{"compound": "Mn₄Pd₄BiSb₃", "space_group": "P-43m", "method": "PBEsol", "atomic volume [Å³/atom]": 19.5}
{"compound": "CsZnBiBr₆", "space_group": "P312", "method": "SOGGA", "atomic volume [Å³/atom]": 38.4}
{"compound": "NbRu₅Al₄", "space_group": "P4/mmm", "method": "BLYP", "atomic volume [Å³/atom]": 14.8}
{"compound": "Si₄GeSn₃", "space_group": "Cmm2", "method": "r2SCAN", "atomic volume [Å³/atom]": 25.5}
{"compound": "ScHfIrCu", "space_group": "F-43m", "method": "r2SCAN", "atomic volume [Å³/atom]": 16.9}
{"compound": "B₃AlSb₃As", "space_group": "Amm2", "system": "at 1.5 GPa", "method": "HSE06", "atomic volume [Å³/atom]": 19.0}
{"compound": "Hf3TeSe5", "space_group": "P31m", "method": "rVV10", "atomic volume [Å³/atom]": 27.0}
{"compound": "HgMoO4", "space_group": "C2/c", "system": "+1.2% biaxial strain in the (100) plane", "method": "PBEsol", "atomic volume [Å³/atom]": 13.8, "expt.": "unstrained HgMoO4 (C2/c): volume = 13.58 Å³/atom (diffraction)"}
{"compound": "AlBAs₂", "space_group": "P-4m2", "system": "+0.75% biaxial strain in the (001) plane", "method": "PBEsol", "atomic volume [Å³/atom]": 18.1}
{"compound": "InAl₂P₃", "space_group": "Imm2", "system": "at 4 GPa", "method": "PBEsol", "atomic volume [Å³/atom]": 21.0}
{"compound": "Sr₂SiO₄", "space_group": "P2₁/m", "method": "PBEsol", "atomic volume [Å³/atom]": 14.6}
{"compound": "BaHfBi₂", "space_group": "R-3m", "system": "-2% biaxial strain in the (0001) plane", "method": "MS-PBEl", "atomic volume [Å³/atom]": 33.1}
{"compound": "V₂WTa₂", "space_group": "R-3m", "method": "r2SCAN", "atomic volume [Å³/atom]": 15.7}
{"compound": "Au₂S", "space_group": "Pn-3m", "system": "at 2 GPa", "method": "PBEsol", "atomic volume [Å³/atom]": 23.4, "expt.": "Au2S (Pn-3m) at ambient pressure: volume = 21.09 Å³/atom (diffraction)"}
{"compound": "Co₂B", "space_group": "I4/mcm", "system": "+1.6% biaxial strain in the (001) plane", "method": "r2SCAN", "atomic volume [Å³/atom]": 8.7, "expt.": "unstrained Co2B (I4/mcm): volume = 8.85 Å³/atom (diffraction)"}
{"compound": "CdZn₇Se₂Te₆", "space_group": "Pmm2", "system": "-0.8% biaxial strain in the (010) plane", "method": "Stillinger-Weber (force field)", "atomic volume [Å³/atom]": 27.3}